DFT results

crystal; space group; case; method; remark; cell volume per atom [Å^3/atom]; measured
MgHg5SSe5; Cm, No. 8; -; GGA-PBEsol; -; 25.8; -
V3Ru; Pm-3n, No. 223; -; DFT-LDA; -; 12.8; -
ScInAl2N4; P2/m, No. 10; +1% biaxial strain in the (001) plane; MACE-MPA-0 (machine-learned potential); -; 10.5; -
KCd2InTe3Se; Cm, No. 8; -; GGA-PBEsol; -; 33.8; -
FeNi2Te4; C2/m, No. 12; at 10 GPa; r2SCAN+rVV10+SOC; -; 18.0; -
SrTl2O2; R-3m, No. 166; -; MACE-MPA-0+D3(BJ) (machine-learned potential); doubtful: it relaxed to a cell whose proportions differ from the given one's by over 8%; 22.2; -
AgMg2GaO4; I-42m, No. 121; -; r²SCAN; -; 12.6; -
InSbS4; I-4; -; SCAN; -; 28.3; -
ZrZnAl2; P4/mmm, No. 123; -; optPBE-vdW; -; 17.2; -
Mg2Ge2PBi3; C2, No. 5; -; GGA-PBEsol; -; 30.3; -
Hf2Ir2BiSb; P-4m2; -; r2SCAN-L; -; 21.6; -
Ag2HgSnS2Se2; Fmm2, No. 42; -2.4% biaxial strain in the (001) plane; r²SCAN; -; 26.0; -
Hf4Te3Se; C2; -; GGA-PBEsol; -; 21.8; -
MoB2; Pmmn, No. 59; -; TM; -; 9.4; MoB2 (P6/mmm): volume = 8.36 Å³/atom (diffraction)
TiMo2V; F-43m, No. 216; -; HSE; -; 14.9; -
PtSe; R3m, No. 160; -; PET-OMAD-S (machine-learned potential); -; 18.9; -